formula; space group; case; functional; remark; result
(100)-oriented orthorhombic Sc5Si4 surface; Cmce, No. 64; -; r2SCAN meta-GGA; -; WF 4.90 eV
(100)-oriented tetragonal Hf3Ge surface; P42/n, No. 86; -; r²SCAN+rVV10; -; specific surface energy 2.24 J/m^2
monoclinic ZnTiTa2O8; P2, No. 3; -; r2SCAN meta-GGA; -; V/N 11.0 Å3/atom
(110)-oriented orthorhombic Sc6Rh2Al surface; Immm, No. 71; -; r2SCAN meta-GGA; -; specific surface energy 1.43 J/m^2
orthorhombic KBaAsO4; Pnma, No. 62; -; r2SCAN meta-GGA; -; "calculated density 4.43 g/cm3; energy relative to competing phases -21 meV/atom; atomization energy per atom 4.75 eV/atom"
rhombohedral TlNdTe2; R-3m, No. 166; neutral missing thallium atom; r²SCAN+rVV10; 4f moments left out; change in net magnetic moment per vacancy 0.00 Bohr magnetons
(011)-oriented orthorhombic Sc2SbSe surface; Pmmn, No. 59; -; r²SCAN+rVV10; -; specific surface energy 1.00 J/m^2
chalcopyrite cadmium germanium phosphide; -; -; the study of doping limits (r²SCAN, against HSE06's band edges); -; "n-type dopability limit below the conduction-band minimum (CBM) 0.01 eV; p-type Fermi-level pinning energy above the valence-band maximum -0.07 eV"
orthorhombic Y2GaSn; Amm2, No. 38; -; r²SCAN+rVV10; -; V/N 25.4 Å3/atom
Gd5Pd2Sb; I4/mcm; -; r2SCAN meta-GGA; -; mean E_vac for a set of vacancies 0.95 eV
orthorhombic La2SiO4Se; Pbcm, No. 57; -; an estimate of Ce³⁺'s light (r²SCAN+U ΔSCF and a learned potential's force constants); -; "estimated ΔE_Stokes(Ce³⁺) 0.13 eV; estimated FWHM of each of the two Ce³⁺ emission bands at 300 K 141 meV"
tetragonal BaMg8Hg16Cd7S32; I-42m, No. 121; -; HSEsol; -; V/N 24.6 Å3/atom